## tetragonal AuCaSi in P4/nmm
SCAN results
mean atomic volume: 21.5 Å³ per atom

## NbPt2 in I4/mmm
DFT (PBEsol) results
single-crystal elastic constant C13: 177.2 GPa
single-crystal elastic constant C33: 489.1 GPa
single-crystal elastic constant C44: 97.63 GPa
Poisson's ratio νH in the Hill approximation: 0.377

## orthorhombic CSi₇ in Amm2
r2SCAN meta-GGA results
polycrystalline shear wave velocity: 5.525 km s⁻¹
Debye temperature ΘD from the average sound velocity: 701.4 K

## tetragonal Mg₄CsP₂As in P4/mmm
SG4 results
remark: doubtful
total (electronic + ionic) dielectric constant: 13.6

## cubic red copper oxide (Cu₂O) in Pn3̄m, +4.5% shear deformation between [110] and [001]
HSE06 hybrid DFT results
remark: without LO-TO splitting
top zone-centre optical mode: 631 1/cm
observed: unstrained Cu2O (cuprite, Pn-3m): highest zone-centre phonon 605 cm⁻¹ (single crystal, infrared reflectance with Kramers-Kronig transformation)

## cubic YLaCd₄ in F4̄3m, constrained to the Mg₄LaY lattice
HSEsol results
lowest optical-branch frequency at the BZ center (negative for an imaginary mode): 54.84 1/cm

## trigonal HgCd₂Se₂Te in P3m1
DFT (PBEsol) results
bulk modulus: 48 GPa

## trigonal Mn₂LaSb₂ in P3̄m1
vdW-DF2 results
enthalpy of formation: -0.32 eV per atom

## cubic IrCdNaH₆ in F4̄3m
r2SCAN meta-GGA results
crystallographic density Dx: 6.606 g/cm³
nearest-neighbor distance averaged over all atoms: 1.837 Å
lattice parameter a: 6.949 Å
mean distance between the cadmium site and the 12 closest atoms: 2.458 Å

## hexagonal AgSrSi in P6₃/mmc
PET-OMat-S (machine-learned potential) results
bulk modulus: 47 GPa

## orthorhombic caesium lead bromide, under uniaxial strain of +2.4% in the [100] direction, other dimensions fixed
r2SCAN meta-GGA results
remark: without LO-TO splitting
top zone-centre optical mode: 146 1/cm

## cubic PbMgF₆ in Fm3̄m
PET-MAD-S 1.6 (machine-learned potential) results
polycrystalline shear modulus in the Voigt-Reuss-Hill approximation: 35.56 GPa
Hill Young's modulus EH: 92.70 GPa
single-crystal elastic constant C11: 187.9 GPa
single-crystal elastic constant C12: 23.87 GPa
single-crystal elastic constant C44: 18.73 GPa
Poisson's ratio νH in the Hill approximation: 0.303

## tetragonal BaTeSe₂ in P4mm, +2% (001) biaxial strain
r2SCAN meta-GGA results
remark: doubtful: the k-points may have missed a band edge, or a crossing of bands
average DOS within approximately ±0.2 eV of the Fermi level: 0.054 states/eV per atom

## orthorhombic InRu₂Zr in Cmmm
MACE-MPA-0 (machine-learned potential) results
highest Gamma-point phonon wavenumber of the calculated cell: 214.0 1/cm

## cubic RhW₂ in Fd3̄m
r2SCAN meta-GGA results
remark: without LO-TO splitting
top zone-centre optical mode: 252 1/cm

## CdTiTa in P4/nmm
DFT (PBEsol) results
single-crystal elastic constant C33: 122.8 GPa
single-crystal elastic constant C44: 73.94 GPa
directionally averaged bare plasma frequency: 3.674 eV
in-plane Drude plasma frequency: 4.242 eV
intraband plasma energy for polarisation parallel to the c axis: 2.121 eV
direction-averaged resistivity scaling figure of merit (ρ0λ): 14.58 10⁻¹⁶ Ω m²

## hexagonal InPdHf in P6₃/mmc
HISS results
average DOS within approximately ±0.2 eV of the Fermi level: 0.440 states/eV per atom

## tetragonal BiCa₃BrCl₂ in P4/mmm
HSE06 hybrid DFT results
lowest optical-branch frequency at the BZ center (negative for an imaginary mode): -50.82 1/cm

## orthorhombic Cu₃SrBaO₅ in Amm2
HISS+SOC results
average DOS within approximately ±0.4 eV of the Fermi level: 0.207 states/eV per atom
energy relative to the composition-weighted average of Sr₂Cu₃O₅ and Ba₂Cu₃O₅ in their Cmmm forms: 14.52 meV per atom

## monoclinic AgLi₃SrBa₃As₄ in Cm
DFT (PBEsol) results
crystallographic density Dx: 5.011 g/cm³
nearest-neighbor distance averaged over all atoms: 2.860 Å
lattice parameter a: 18.83 Å
unit-cell edge length b: 4.552 Å
lattice constant c: 7.894 Å
β angle of the conventional unit cell: 114.7 °

## SbNO in P32
RS-DDH results
computed band gap Eg: 2.72 eV

## triclinic GaHg₂CuTe₂SeS in P1
r²SCAN+SOC results
energy relative to the composition-weighted average of CuHg₂GaTe₃S and CuHg₂GaSe₃S in their Cm forms: 1.771 meV per atom

## orthorhombic AlZn₂Au₃ in Cmmm, at p = 2.5 GPa
DFT-LDA results
average DOS within approximately ±0.2 eV of the Fermi level: 0.222 states/eV per atom

## cubic Mo₇Ta in Im3̄m
MACE-MPA-0 (machine-learned potential) results
mean atomic volume: 16.0 Å³ per atom

## rhombohedral Al₅PAsSb₃ in R3m
HSE06 hybrid DFT results
computed smallest valence-to-conduction band gap at the same k-point: 1.010 eV

## rhombohedral ScCsS₂ in R3̄m
DFT (PBEsol) results
lowest optical-branch frequency at the BZ center (negative for an imaginary mode): 71.99 1/cm
direction-averaged optical dielectric constant: 6.147
direction-averaged n(0): 2.479
double refraction (ne − no): -0.234

## GaAl2B2N5 in R3m
BLYP results
computed smallest valence-to-conduction band gap at the same k-point: 3.832 eV

## cubic Pd₂HfMg in Fm3̄m, +3% (111) biaxial strain
r2SCAN meta-GGA results
remark: without LO-TO splitting
top zone-centre optical mode: 278 1/cm

## tetragonal ZnCuY₂ in P4/mmm
DFT (PBEsol) results
remark: without LO-TO splitting
top zone-centre optical mode: 157 1/cm

## orthorhombic Zn₃CdS₂Se₂ in Amm2, constrained to the MgZn₃S₂Se₂ lattice
r2SCAN meta-GGA results
total (electronic + ionic) dielectric constant: 9.0

## monoclinic barium carbodiimide (BaCN₂) in C2/m
DFT (PBEsol) results
mean atomic volume: 19.9 Å³ per atom

## orthorhombic stannic selenide (SnSe₂) in C222₁
HSE06 hybrid DFT results
computed smallest valence-to-conduction band gap at the same k-point: 1.867 eV
observed: SnSe2 (P-3m1): smallest direct gap 1.62 eV (optical measurement)